Calculated properties

When Ba3 O18 Pb3 Sr2 Ta4 (P-6) is calculated with DFT-PBEsol, the bulk elastic modulus is 90 GPa.
We ran DFT-PBEsol on Sn1 Zn1 Zr1 (P63/mmc) and found that its average volume per atom is 19 Å³/atom.
When Ba1 Bi2 Sr2 (P-3m1) is calculated with DFT-PBEsol, the Debye temperature derived from elastic moduli is 141.3 K.
We ran DFT (LDA) on Br1 Cl1 Sr1 (R-3m) and found that its calculated direct band gap is 4.544 eV.
We ran r2SCAN+SOC on As3 In4 N1 (P3m1) (under an applied pressure of 4.5 GPa) and found that its average volume per atom is 24 Å³/atom.
When Hf1 N2 Sr1 (R-3m) (with the lattice vectors of CaHfN2) is calculated with DFT-r2SCAN, the calculated direct band gap is 0.929 eV.
When Rh1 Y1 Zn1 (Cmcm) is calculated with DFT-PBEsol, the density of states N(E) averaged over approximately E_F ± 0.2 eV is 0.512 states/eV per atom, the arithmetic mean of the Voigt and Reuss shear moduli is 43.86 GPa, the Hill-averaged Young's modulus is 116.6 GPa, the Drude ħω_p (rms average over x, y and z) is 4.026 eV, the orientationally averaged ρλ figure of merit is 15.63 10⁻¹⁶ Ω m² and the Poisson's ratio (Hill) is 0.329.
We ran DFT-HSE06 on Cs1 N2 P1 (Fd-3m) (remark: without LO-TO splitting) and found that its highest Γ-point phonon frequency is 1206 cm-1.
When chalcopyrite-type CuPN2 is calculated with DFT-PBEsol, the lowest zone-center optical phonon frequency (negative if imaginary) is 119.7 cm-1, the mean electronic dielectric constant ε_∞ is 6.879, the long-wavelength index of refraction (isotropic average) is 2.623 and the signed birefringence (n_ε − n_ω) is -0.034.
When Cd4 Sn1 Te5 (I4/mmm) is calculated with TM, the density of states N(E) averaged over approximately E_F ± 0.2 eV is 0.256 states/eV per atom.
We ran PET-OMat-S (machine-learned potential) on Mg1 Pd1 Si2 Sr1 (I-4m2) (remark: without LO-TO splitting) and found that its highest Γ-point phonon frequency is 371 cm-1.
We ran DFT-PBEsol on Al2 In1 N1 P2 (Imm2) (remark: without LO-TO splitting) and found that its highest Γ-point phonon frequency is 706 cm-1.
When WMoSi4 (P4/mmm) is calculated with DFT-r2SCAN, the formation energy is -0.4 eV/atom.
We ran r2SCAN+SOC on Ga2 N1 P1 (P4/mmm) and found that its density of states N(E) averaged over approximately E_F ± 0.4 eV is 0.365 states/eV per atom.
We ran MACE-MPA-0 (machine-learned potential) on Li2 Na1 O3 (R32) and found that its average volume per atom is 11 Å³/atom.
When Cl2 Cu1 K1 (I-42d) is calculated with HSE12+SOC, the m_e* is 0.40 m₀.
When V2Ru3Zn (P4/mmm) is calculated with DFT-HSE06, the formation energy is -0.5 eV/atom.
When GaAl3N3As (Cm) is calculated with DFT-r2SCAN, the average volume per atom is 13 Å³/atom.
We ran PET-MAD-S 1.6 (machine-learned potential) on Co1 Mo2 Rh1 (Pmmm) and found that its lowest zone-center optical phonon frequency (negative if imaginary) is 110.6 cm-1.
When C1 N2 Zn1 (I-4m2) is calculated with DFT-PBEsol (remark: without LO-TO splitting), the highest Γ-point phonon frequency is 2111 cm-1.
We ran DFT (LDA) on LaYSb2B2N2 (P4mm) and found that its density of states N(E) averaged over approximately E_F ± 0.2 eV is 0.397 states/eV per atom.
We ran PBEsol+SOC on Ag1 Al1 Se2 (P63/mmc) and found that its average volume per atom is 23 Å³/atom. Experiment gives Ag1 Al1 Se2 (I-42d) a volume of 23.83 Å³/atom (diffraction).
When Mo1 N1 Zr1 (Pmn21) is calculated with BEEF-vdW, the calculated VBM–CBM gap is 0.0 eV.
When Al2 As1 Sb1 (P3m1) (under an applied pressure of 1 GPa) is calculated with DFT-r2SCAN, the length of lattice vector a is 4.158 Å, the unit-cell parameter c is 6.871 Å, the density is 4.047 g/cm³, the average nearest-neighbour interatomic distance is 2.509 Å, the shortest bond length from Al to its first coordination sphere is 2.461 Å and the longest Al–neighbour distance in the first coordination sphere is 2.660 Å.